Simulation summary

- HgS [Pmn21]: HSE06 computed band gap 1.3 eV; vs experiment: HgS (P3221): band gap 2.0 eV
- monoclinic Rb2Ir3S6 [C2/m]: r²SCAN computed band gap 0.0 eV